According to DFT-PBEsol, ordered Sn₁.₅Ge₀.₅SiN₄ (Imm2) has an average volume per atom of 11.0 Å³ per atom.

According to DFT-PBE, Sc₃AlO₆ (R3) has an average volume per atom of 11.1 Å³ per atom.

According to DFT-PBEsol, ordered Al₀.₂₅Ga₀.₇₅N (Pm) has an average volume per atom of 11.1 Å³ per atom.

At the PET-OMat-S (machine-learned potential) level, Cs2AgLaCl6 (Fm-3m) shows an average volume per atom of 34.1 Å³ per atom.

At the DFT-PBE level, LaTi2NbO7 (Cmcm) shows an average volume per atom of 12.6 Å³ per atom.

At the DFT-PBE level, TaVS5 (Pm) shows an average volume per atom of 22.3 Å³ per atom.

At the DFT-PBE level, zinc-blende gallium phosphide (F4̄3m) shows an average volume per atom of 21.0 Å³ per atom. Experimentally, it has a volume of 20.24 Å³/atom (diffraction).

At the PBE+D3(BJ) level, MgCdSn2O6 (R3) shows an average volume per atom of 12.6 Å³ per atom.

According to DFT-r2SCAN, B2 PtAl (Pm3̄m) has an average volume per atom of 14.4 Å³ per atom.

At the DFT-PBEsol level, GaAl₂As₃ (P3m1) shows an average volume per atom of 22.8 Å³ per atom.

At the DFT-PBE level, B2 IrAl (Pm3̄m) shows an average volume per atom of 13.7 Å³ per atom.

According to DFT-PBE, rock-salt tin telluride has an average volume per atom of 32.7 Å³ per atom. As measured, SnTe (Fm-3m) has a volume of 31.55 Å³/atom (diffraction).

According to WC, wurtzite mercury telluride has an average volume per atom of 34.7 Å³ per atom. Measurements on HgTe (F-43m) find a volume of 34.01 Å³/atom (diffraction).

At the optB88-vdW level, NbNi9Al2 (P4/mmm) (-1.5% uniaxial strain along [100]) shows an average volume per atom of 11.7 Å³ per atom.

According to DFT (LDA), Nb (Fm-3m) has an average volume per atom of 17.7 Å³ per atom. In experiments on Nb (Im-3m), the volume is 17.98 Å³/atom (diffraction).

According to DFT-PBEsol, YbC₆ (P6₃/mmc) (-1.5% biaxial strain in the (0001) plane) has an average volume per atom of 9.9 Å³ per atom.